DFT results

PBE+D3(BJ) predicts that v_W[0] in TaWS4 (space group P-6m2, no. 187) (24-atom simulation cell) has a mean density of states in a window of roughly ±0.4 eV centred on EF of 0.633 states/eV per atom.
r²SCAN+D3(BJ) gives S_Hf[0] (site 1 of 4) in Hf4TiS2Se8 (space group P3m1, no. 156) (45-atom simulation cell) (remark: doubtful) a mean density of states in a window of roughly ±0.4 eV centred on EF of 0.069 states/eV per atom.
PBE+D3(BJ) gives Cl substituting for Te (site 2 of 2) in mitrofanovite Pt3Te4 (space group R-3m) (1 in 16) a mean density of states in a window of roughly ±0.4 eV centred on EF of 0.383 states/eV per atom.
DFT (LDA) predicts that SbTe2 (space group P-3m1, no. 164) has a mean density of states in a window of roughly ±0.4 eV centred on EF of 0.564 states/eV per atom.
DFT-PBEsol gives ordered Ta0.5Nb0.5N (space group P-6m2, no. 187) a mean density of states in a window of roughly ±0.4 eV centred on EF of 0.094 states/eV per atom.
DFT-PBE gives Ge_Bi in K2AgBiSb2 (space group P-4m2, no. 115) (sublattice concentration 1/4) a mean density of states in a window of roughly ±0.4 eV centred on EF of 0.261 states/eV per atom.
DFT-PBEsol gives Mn4Fe8CoNi3 (space group I4mm) a mean density of states in a window of roughly ±0.4 eV centred on EF of 1.182 states/eV per atom, a spin polarization near the Fermi level of 2.17 %, a maximum spin magnetic moment on a single atom of 2.564 μ_B and a ΔE_mix vs. P4mm MnFe2Co and P4mm MnFe2Ni of 2.711 meV per atom.
PBE+D3(BJ) predicts that HfZrNbS6 (space group Cm) (remark: doubtful) has a mean density of states in a window of roughly ±0.4 eV centred on EF of 0.316 states/eV per atom.
r²SCAN+rVV10 predicts that Fe_Al[0] (14-fold site) in ThFe4Al8 (space group C2/m, no. 12) (26-atom simulation cell) has a mean density of states in a window of roughly ±0.4 eV centred on EF of 0.508 states/eV per atom, a spin polarization near the Fermi level of -36.15 %, a net spin magnetization integrated over the cell of 17.77 μ_B and a maximum spin magnetic moment on a single atom of 2.857 μ_B.
DFT-r2SCAN gives TaSi4C5 (space group P3m1, no. 156) (remark: doubtful: the average over energy may be far from the value at the Fermi level itself, and can even change the other way) a mean density of states in a window of roughly ±0.4 eV centred on EF of 0.164 states/eV per atom.
DFT-PBEsol predicts that Al_Ti[0] in Ti2WMoAl12 (space group I4/mmm, no. 139) (32-atom simulation cell) has a mean density of states in a window of roughly ±0.4 eV centred on EF of 0.417 states/eV per atom.
DFT-PBE gives Ca3LaSi8 (space group P-4m2, no. 115) a mean density of states in a window of roughly ±0.4 eV centred on EF of 0.303 states/eV per atom.
DFT-PBE predicts that δ-MoN (space group P63mc, no. 186) has a mean density of states in a window of roughly ±0.4 eV centred on EF of 0.400 states/eV per atom.
DFT-PBEsol gives v_Si[0] (next to 1 Mo, 5 Si and 4 W) in W2MoSi6 (space group Fmmm, no. 69) (27-atom simulation cell) a mean density of states in a window of roughly ±0.4 eV centred on EF of 0.349 states/eV per atom.
DFT-r2SCAN predicts that Va_Nb[0] (site 3 of 4) in Ta3Nb4VN8 (space group Cm, no. 8) (32-atom simulation cell) has a mean density of states in a window of roughly ±0.4 eV centred on EF of 0.215 states/eV per atom.
DFT-PBE predicts that A15 Nb3Ga (space group Pm-3n) has a mean density of states in a window of roughly ±0.4 eV centred on EF of 1.280 states/eV per atom.
DFT-PBE predicts that Nb_Ta in TaSi2 (space group P3112, no. 151) (sublattice concentration 1/9) has a mean density of states in a window of roughly ±0.4 eV centred on EF of 0.305 states/eV per atom.
r²SCAN+SOC predicts that Th2Cu (space group I4/mcm, no. 140) has a mean density of states in a window of roughly ±0.4 eV centred on EF of 1.067 states/eV per atom.
DFT (LDA) gives RuCuAl4 (space group I422, no. 97) a mean density of states in a window of roughly ±0.4 eV centred on EF of 0.507 states/eV per atom.
DFT-PBE gives Co3NiSi4 (space group R3, no. 146) a mean density of states in a window of roughly ±0.4 eV centred on EF of 0.345 states/eV per atom.
Experiment gives PtFe (P4/mmm) an ordered moment of 2.8 μB (for Fe, by neutron diffraction, on a bulk sample). DFT-PBEsol gives L10 PtFe (remark: not the ground state) a mean density of states in a window of roughly ±0.4 eV centred on EF of 1.067 states/eV per atom and a maximum spin magnetic moment on a single atom of 2.818 μ_B.
revPBE gives Si2CGe (space group P-4m2) a mean density of states in a window of roughly ±0.4 eV centred on EF of 0.188 states/eV per atom.
DFT-PBEsol gives a neutral Au vacancy in ThAu (space group Cmcm) (under +1.5% of biaxial strain in the (001) plane, 24-atom cell) a mean density of states in a window of roughly ±0.4 eV centred on EF of 1.078 states/eV per atom.
DFT-PBEsol gives Zn_In (3-fold site) in In2CTe (space group R3m, no. 160) (7.14% Zn doping) a mean density of states in a window of roughly ±0.4 eV centred on EF of 0.134 states/eV per atom.